Simulation summary

AgGaTeSe (No. 6); LDA; volume: 22.0 Å³ per atom
Pt3NiGe2Si2 (No. 6), -3% biaxial strain in the (001) plane; SevenNet-l3i5 (machine-learned potential); volume: 15.1 Å³ per atom
Ti2NBr (No. 25), +1.5% biaxial strain in the (001) plane; GGA-PBE; volume: 14.6 Å³ per atom
ScInN2 (No. 10); GGA-PBEsol; volume: 11.9 Å³ per atom
Ga2AlAs2Sb (No. 119); GGA-PBE; volume: 25.7 Å³ per atom
BeGdZn12 (No. 226); PBE+U; volume: 15.4 Å³ per atom
GeSiO4 (No. 15); MACE-MPA-0+D3(BJ) (machine-learned potential); volume: 15.2 Å³ per atom
In3GaTe2Se2 (No. 156), +0.5% uniaxial strain along [1-100]; LDA; volume: 30.4 Å³ per atom
AgCuHg (No. 74); MACE-MPA-0 (machine-learned potential); volume: 18.0 Å³ per atom
SrMg2Bi2 (No. 164); GGA-PBEsol; volume: 31.4 Å³ per atom
Cd2SeTe (No. 156); Stillinger-Weber (force field); volume: 30.7 Å³ per atom
MgCdZn8Se10 (P3m1); GGA-PBEsol; volume: 23.3 Å³ per atom
TiW4Ru5 (No. 123), +2.4% biaxial strain in the (001) plane; GGA-PBEsol; volume: 14.8 Å³ per atom
pyrite-type CuS2, -1% uniaxial strain along [111]; PET-OMat-S (machine-learned potential); volume: 16.3 Å³ per atom [observed: unstrained CuS2 (Pa-3): volume = 16.17 Å³/atom (diffraction)]
TiNbGe2Si2 (C2), -0.5% uniaxial strain along [100]; PET-MAD-S 1.6 (machine-learned potential); volume: 15.0 Å³ per atom
hexagonal GeSb4Te7 (P-3m1), +0.5% uniaxial strain along [0001]; LDA; volume: 30.0 Å³ per atom